DFT results

According to PBEsol, YO3 in Cmcm has a density of states within about 0.2 eV of the Fermi level of 0.157 states/eV per atom.
At the PBEsol level, Ba2CoSeO6 in Fm-3m, #225 shows a formation energy of -1.67 eV per atom.
At the MACE-MPA-0 (machine-learned potential) level, Au<sub>3</sub>Cu<sub>7</sub> in C2/m, monoclinic (under uniaxial strain of +2.4% in the [100] direction, other dimensions fixed) shows an energy relative to the unstrained cell of 4.504 meV/atom and a uniaxial stress, positive in tension of 4.137 GPa.
According to HSE06+D3, CSe<sub>2</sub> in Pnma, orthorhombic has a density of 2.809 g/cm³, a mean distance to the nearest neighbour of 1.688 Å, a lattice constant a of 9.269 Å, a lattice constant b of 7.167 Å, a lattice constant c of 6.050 Å and a mean distance from the Se site to its first shell of neighbours of 1.688 Å.
According to PET-OMat-S (machine-learned potential), In<sub>3</sub>B<sub>2</sub>Sb<sub>5</sub> in I-4m2, tetragonal has a formation energy of 0.30 eV per atom.
According to BEEF-vdW, Mg<sub>5</sub>Cu<sub>3</sub> in Cmmm, orthorhombic has a density of states within about 0.2 eV of the Fermi level of 0.307 states/eV per atom.
At the HSE06 level, tetragonal SrHfO<sub>3</sub> (-1.5% strain applied along the [110] axis) shows a volume of 13.4 Å³ per atom.
According to PET-OMat-S (machine-learned potential), Au<sub>2</sub>CuAlTe<sub>4</sub> in P1, triclinic has a formation energy of -0.18 eV per atom.
At the HSE06 level, WPt<sub>6</sub>Zn in P4/mmm, tetragonal shows a calculated band gap of 0.00 eV.
At the HSE06 level, AuTlI4 in C2/m (at 1 GPa) shows an onset of strong absorption (10 per μm) of 1.745 eV, a reflectance at 589 nm of 32.62 %, a refractive index at 589 nm of 2.858, an extinction coefficient at 589 nm of 1.442, a refractive index at 193 nm of 1.689 and an extinction coefficient at 193 nm of 1.724.
According to r2SCAN, CdZn<sub>2</sub>O<sub>3</sub> in P3m1, trigonal (+2.25% biaxial strain in (10-10), no Poisson relaxation) has an energy relative to the unstrained cell of 11.95 meV/atom and a mean in-plane stress, positive in tension of 6.232 GPa.
According to vdW-DF2, HfTi<sub>3</sub>Se<sub>8</sub> in C2/m, monoclinic (at a pressure of 0.5 GPa) has a density of states within about 0.4 eV of the Fermi level of 0.291 states/eV per atom.
According to r2SCAN, Zn<sub>3</sub>STe<sub>2</sub> in Imm2, orthorhombic has a mean electron effective mass of 0.14 electron masses.
At the r²SCAN+SOC level, FePd2Ni in P2/m (at 4 GPa) shows a density of states within about 0.2 eV of the Fermi level of 0.732 states/eV per atom, a largest spin moment on one atom of 3.260 μB and a largest orbital moment on one atom, in size of 0.051 μB.
According to rSCAN, eitelite Na<sub>2</sub>MgC<sub>2</sub>O<sub>6</sub> has a volume of 10.2 Å³ per atom. As measured, it has a volume of 10.52 Å³/atom (diffraction).
At the HSE12s level, C<sub>10</sub>H<sub>7</sub>N<sub>3</sub> in P-1, triclinic shows a calculated smallest direct gap of 3.102 eV.
At the r2SCAN level, AgAlS<sub>2</sub> in P3m1, trigonal (-0.5% strain applied along the [11-20] axis) shows a volume of 18.2 Å³ per atom. When unstrained AgAlS2 (P3m1) is measured, the volume is 18.14 Å³/atom (diffraction).
According to r2SCAN, WTiCo<sub>8</sub>Al<sub>2</sub> in P3m1, trigonal has a net magnetic moment of 1.05 μB per atom.
At the PBEsol+SOC level, CoPt<sub>5</sub> in P4/mmm, tetragonal shows a density of states within about 0.2 eV of the Fermi level of 1.370 states/eV per atom, a largest spin moment on one atom of 1.888 μB and a largest orbital moment on one atom, in size of 0.058 μB.
According to r2SCAN, TiNi<sub>3</sub> in Pmmn, orthorhombic (at a pressure of 10 GPa) has a volume of 11.0 Å³ per atom. Experimentally, TiNi3 (P63/mmc) at ambient pressure has a volume of 11.67 Å³/atom (diffraction).
At the HSE06 level, Rb<sub>2</sub>MgIBr<sub>3</sub> in Immm, orthorhombic (at a pressure of 3 GPa) shows a lattice constant a of 5.137 Å, a lattice constant b of 5.490 Å, a lattice constant c of 16.55 Å, a density of 3.999 g/cm³, a mean distance to the nearest neighbour of 2.798 Å and a shortest distance from I to its first shell of neighbours of 2.745 Å.
According to revM06, Cu<sub>2</sub>ZnSiS<sub>2</sub>Se<sub>2</sub> in Fmm2, orthorhombic (at a pressure of 12 GPa) has a calculated band gap of 4.18 eV.
According to LDA, BaOsSbO<sub>6</sub> in P312, trigonal (remark: doubtful) has a volume of 15.0 Å³ per atom.
According to HSE06, CsSbN2 in Fd-3m (at 4 GPa) has a lattice constant a of 8.760 Å, a density of 5.585 g/cm³, a mean distance to the nearest neighbour of 2.330 Å, a shortest distance from N to its first shell of neighbours of 1.897 Å, a longest distance from N to its first shell of neighbours of 1.897 Å and a change in volume of -3.577 %.
At the HLE17 level, PuPt in Cmcm, orthorhombic shows a net magnetic moment of 2.97 μB per atom. Experimentally, it has a saturation moment per atom of 0.11 μB (magnetisation).
According to r2SCAN, Fe<sub>3</sub>Co<sub>2</sub>Pt in P-3m1, trigonal (lattice parameters set to Fe<sub>3</sub>Co<sub>2</sub>Ni values) has a net magnetic moment of 2.21 μB per atom.
According to r2SCAN, Fe<sub>2</sub>RuAl<sub>3</sub> in P4/mmm, tetragonal has a volume of 12.8 Å³ per atom.
At the PBEsol0 level, K6Fe2O5 in Cm (+1.6% uniaxial strain along [001]) shows a calculated smallest direct gap of 3.502 eV.
According to LDA, Al<sub>4</sub>P<sub>2</sub>AsSb in P3m1, trigonal has a calculated band gap of 0.32 eV.
According to MACE-MPA-0 (machine-learned potential), MnS in P42/mnm (at 7.5 GPa) has a volume of 16.0 Å³ per atom. In experiments on MnS (F-43m) at ambient pressure, the volume is 21.95 Å³/atom (diffraction).
At the r²SCANh level, y-Y<sub>2</sub>Si<sub>2</sub>O<sub>7</sub> ((001)-plane biaxial strain: +2%) shows a calculated band gap of 6.75 eV.
According to LDA, LiCuIn<sub>2</sub>Se<sub>4</sub> in I-42m, tetragonal (remark: doubtful: it includes the strain energy of another functional's geometry) has a formation energy of -0.61 eV per atom.